First-principles data

NbC in P63/mmc by r²SCAN => average volume per atom 11.2 Å³ per atom [lab value: NbC (Fm-3m): volume = 11.16 Å³/atom (diffraction)]
CsMg4P3 in R-3m by HSEsol => average volume per atom 24.4 Å³ per atom
orthorhombic Ba4 Cr1 O5 in Cmcm, no. 63 by r2SCAN+U => magnetic moment per atom 0.00 μ_B/atom
monoclinic Ge3 I8 Y8 in P2/m, no. 10 by r2SCAN+rVV10 => average volume per atom 33.4 Å³ per atom
LiB3O5 in C2 by r²SCAN => D_calc 3.03 g/cc, energy above the convex hull of competing phases 75 meV per atom, cohesive energy 6.33 eV atom⁻¹ [lab value: LiB3O5 (Pna21): density = 2.47 g/cm³ (298 K)]
monoclinic Bi4 Co1 Cu1 O8 in P2/c, no. 13 by r²SCAN => calculated lowest direct bandgap 0.64 eV
orthorhombic Co1 Cr1 N2 in Pna21, no. 33 by HISS => calculated bandgap energy Eg from HISS 1.71 eV, offset of the lowest direct gap above the band gap calculated with HISS 0.05 eV
rhombohedral O8 Pb1 Se2 Tl2 in R-3m, no. 166 by r²SCAN => D_calc 6.98 g/cc, energy above the convex hull of competing phases -11 meV per atom, cohesive energy 3.66 eV atom⁻¹
rhombohedral Cr1 O6 Ta1 V2 in R3, no. 146 by HSE => average volume per atom 10.6 Å³ per atom
tetragonal Cu8 Na3 Se8 in P4/mmm, no. 123 by r2SCAN+rVV10 => heat of formation -0.44 eV atom⁻¹
Rb3AuO in Cmcm, no spin by r²SCAN => heat of formation -0.76 eV atom⁻¹
orthorhombic Ca1 Cs1 F7 Zr1 in Cmcm, no. 63 by r²SCAN => cesium p-band centre (occupied states only) -4.13 eV
tetragonal Fe1 Ga2 Se4 in I-4, no. 82 by r2SCAN+rVV10 => modulus of elasticity in shear 17 GPa, E 46 GPa
tetragonal K2 Te2 Zn1 in I4/mmm, no. 139 by r²SCAN => heat of formation -0.87 eV atom⁻¹
monoclinic Cr1 Mg2 Mn3 O8 in C2/m, no. 12 by r²SCAN => heat of formation -2.40 eV atom⁻¹
tetragonal Ca1 Cu1 N1 in P42/mmc, no. 131 by HSE => calculated lowest direct bandgap 1.43 eV